DFT results

In4Bi3N (P-43m) by PET-OMAD-S (machine-learned potential) -> volume 30.7 Å³ per atom
Al2CO (P-4m2) by HSE06 -> volume 11.0 Å³ per atom
Cs2NaFeCl6 double perovskite (Fm-3m) by PBEsol -> volume 27.0 Å³ per atom; vs experiment: volume = 27.64 Å³/atom (300 K, diffraction)
trigonal InAl₃N₄ (P3m1), at 4 GPa by PBEsol -> volume 11.4 Å³ per atom